We ran r2SCAN meta-GGA on hexagonal MoMgB₄ (P6/mmm) and found that its ΔHf is -0.32 eV/atom. When Sr2MgH6 (Fm-3m) is calculated with r2SCANh, the ΔHf is -0.50 eV/atom. When tetragonal ordered Be₃As₀.₅P₁.₅ (P4₂/nmc) is calculated with r2SCAN+rVV10, the volumetric mass density is 2.72 g cm⁻³, the energy relative to competing phases is 3 meV per atom and the atomisation energy per atom is 3.99 eV/atom. When hexagonal ZnLaSi (P6̄m2) is calculated with r2SCAN meta-GGA, the net magnetization is 0.00 μB/atom. When cubic RaLiF₃ (Pm3̄m) is calculated with an optimally tuned hybrid (PBE-based), the tuned fraction of short-range exact exchange is 42.5 % and the WF spread Ω for the orbital used to tune the hybrid is 1.15 Å². When SrEu2Cl6 (P-62m) is calculated with r2SCAN meta-GGA, the net magnetization is 1.56 μB/atom. When cubic rubidium lead trichloride (RbPbCl₃) (Im3̄) is calculated with r2SCAN meta-GGA, the mean atomic volume is 34.6 A^3/atom. When cubic CaSrSi₂O₆ (Fm3̄m) (spin-unpolarized) is calculated with r2SCAN meta-GGA, the ΔHf is -3.03 eV/atom. When orthorhombic IrCsO₄ (Ima2) is calculated with r2SCAN+rVV10, the net magnetization is 0.00 μB/atom. When Si(NH3)H3 (R-3m) is calculated with r2SCAN+rVV10, the ΔHf is -0.14 eV/atom. When double perovskite YSr₂SbO₆ is calculated with an optimally tuned hybrid (PBE-based), the tuned fraction of short-range exact exchange is 26.4 % and the WF spread Ω for the orbital used to tune the hybrid is 1.14 Å². When cubic CoBaRbH₆ (F4̄3m) is calculated with r2SCAN meta-GGA, the mean atomic volume is 14.0 A^3/atom. When SiAs2O5 (P21212) is calculated with GGA-PBE, the net magnetization is 0.00 μB/atom. When rock-salt TlBr (Fm-3m) is calculated with GGA-PBE, the mean atomic volume is 38.9 A^3/atom. When TlBr (Pm-3m) is measured, the volume is 31.52 Å³/atom (diffraction). When Ca3Zn5Ge (Ima2) is calculated with r2SCAN meta-GGA, the ΔHf is -0.41 eV/atom. We ran r2SCAN meta-GGA on triclinic VHgLiO₄ (P1) and found that its mean atomic volume is 14.2 A^3/atom. When rhombohedral BaSiB₂O₆ (R3̄) is calculated with DD-r2SCANH with spin-orbit coupling, the smallest vertical gap relative to the band gap Eg, both from DD-r2SCANH is 0.04 eV. We ran r2SCAN meta-GGA on rhombohedral Co₂K₃H₉ (R3m) (spin-unpolarized) and found that its calculated direct band gap is 1.91 eV. When tetragonal PdSrCl₄ (I4/mcm) is calculated with r2SCAN+rVV10, the mean atomic volume is 25.0 A^3/atom. We ran HSE06 hybrid DFT on tetragonal LuBiGeWO₈ (I4̄) and found that its net magnetization is 0.00 μB/atom. We ran r2SCAN meta-GGA on monoclinic Pt₂PbO₆ (C2/c) and found that its volumetric mass density is 9.43 g cm⁻³, its energy relative to competing phases is 74 meV per atom and its atomisation energy per atom is 4.13 eV/atom. We ran r2SCAN meta-GGA on orthorhombic CoVB₂ (Amm2) and found that its volumetric mass density is 6.42 g cm⁻³, its atomisation energy per atom is 5.93 eV/atom and its D(EF) is 0.53 per eV per atom. When Co3F8 (Cmmm) is calculated with r2SCAN+U, the net magnetization is 0.45 μB/atom. When BaAc2Ge2O8 (R-3m) is calculated with r2SCAN meta-GGA, the volumetric mass density is 7.45 g cm⁻³, the energy relative to competing phases is 13 meV per atom and the atomisation energy per atom is 5.92 eV/atom. We ran r2SCANh on Zr2I3Br (Cm) and found that its calculated bandgap is 0.75 eV. We ran r2SCAN+rVV10 on tetragonal ScCsS₂ (I4̄2d) and found that its ΔHf is -1.88 eV/atom. When monoclinic Ba₃Sb₂B₂Se₈ (C2/m) is calculated with r2SCAN+rVV10, the volumetric mass density is 5.00 g cm⁻³, the energy relative to competing phases is 53 meV per atom and the atomisation energy per atom is 4.20 eV/atom. When Mg2MnAl2N5 (C2) is calculated with r2SCAN+rVV10, the mean atomic volume is 11.2 A^3/atom. We ran r2SCAN meta-GGA on rhombohedral Ti₂B₅ (R3̄m) and found that its mean atomic volume is 8.2 A^3/atom. We ran r2SCAN meta-GGA on hexagonal Ni₉Fe₃Li₂Si₄P₃ (P6̄) and found that its pressure derivative of the highest zone-centre vibrational frequency is 5.11 cm⁻¹ per GPa, its Grüneisen parameter γ of the highest Γ-point mode is 1.83, its dω/dP of the highest Raman-active mode is 5.11 cm⁻¹ per GPa, its minimum Grüneisen parameter of zone-center modes above 50 cm⁻¹ is 1.09, its B (hydrostatic compression) is 156 GPa and its maximum phonon frequency ω_max at the Gamma point (no NAC) is 436 cm⁻¹. When CsRb4Br5 (C2/m) is calculated with PET-MAD, harmonic (on a structure that the potential relaxed and DFT didn't), the MLIP-predicted lowest ω_opt(Γ) (< 0 if imaginary) is 19 cm⁻¹, the maximum phonon frequency at Γ from a machine-learned interatomic potential (no NAC) is 105 cm⁻¹, the lowest vibrational wavenumber among modes that double the unit cell (machine-learned force field, negative when imaginary) is 10 cm⁻¹, the imaginary soft-mode frequency from an ML potential (most negative value, 0 if none) is 0 cm⁻¹, the MLIP maximum phonon frequency is 118 cm⁻¹ and the first moment of the normalised phonon DOS from a machine-learned potential is 66 cm⁻¹. When monoclinic Ca₅Li₂B₂N₆ (P2/m) is calculated with the RPA on formation and cohesion (on PBEsol's orbitals), the random-phase-approximation (RPA) formation energy is -0.99 eV/atom and the RPA cohesive energy is 4.35 eV/atom.